DFT results

Compound	Symmetry	Case	observed	Functional	Remark	Highest zone-center phonon [cm-1]
AcN (actinium nitride)	P63mc	-	-	r2SCAN	without LO-TO splitting	391
Zr2CN	P4/mmm	under biaxial strain of +3% in the (100) plane	-	PBE	without LO-TO splitting	485
Cs2PdC2 (cesium palladium carbide)	P-3m1	-	highest zone-centre phonon = 1841 cm⁻¹ (powder, Raman)	PBEsol	without LO-TO splitting	1826
HgTe (mercury telluride)	F-43m	+0.8% axial strain in the [110] direction	HgTe (zinc blende, F-43m): highest zone-centre phonon = 116 cm⁻¹ (film, 1.5 K, resonant Raman scattering)	MACE-MPA-0 (machine-learned potential)	without LO-TO splitting	96
zinc-blende AlP	F-43m	-	zone-centre TO phonon = 54.6 meV (300 K)	PBE	without LO-TO splitting	428
K2PbSnBr6 (potassium lead tin bromide)	P4/mmm	-	-	PBE	without LO-TO splitting	151
intermetallic Fe3Co4Pt	Cmmm	-	-	MACE-MPA-0 (machine-learned potential)	without LO-TO splitting	260
AlPO4	I-4	-	-	MACE-MPA-0 (machine-learned potential)	without LO-TO splitting	1085
In4Te2SeS	P3m1	-	-	PET-OMat-S+D3(BJ) (machine-learned potential)	without LO-TO splitting	234
YRh3C	Pm-3m	-	-	LDA	without LO-TO splitting	418
GaAlP2 (gallium aluminum phosphide)	R3m	-	-	PBE+D3(BJ)	without LO-TO splitting	447
cubic perovskite NbAgO3	-	-	-	LAK	without LO-TO splitting	474
Ta2TiW2C5 (tantalum titanium tungsten carbide)	C2/m	-	-	PET-OMAD-S (machine-learned potential)	without LO-TO splitting	726
γ-InSe	R3m	-	highest zone-centre phonon = 227 cm⁻¹ (gamma (layered), Raman)	PBE+D3(BJ)	without LO-TO splitting	223
InB2N3	Amm2	-	-	rVV10	without LO-TO splitting	1388
Zn2Cd2Se3Te	Pmm2	sheared by +3.6% between the [001] and [010] axes	-	PET-MAD-S 1.6 (machine-learned potential)	without LO-TO splitting	208